According to HISS, Bi incorporated on the S sublattice (site 2 of 3) in monoclinic GeS3Sn (space group P2_1/c) (substitution level 1/24) (remark: doubtful) has a calculated widest gap near the Fermi level of 1.171 eV. Experiment gives undoped GeS3Sn (P21/c) a band gap of 2.23 eV. According to MACE-MPA-0 (machine-learned potential), tetragonal O8Si2TaY (space group I-4m2) has a volume of 11.4 Å³/atom.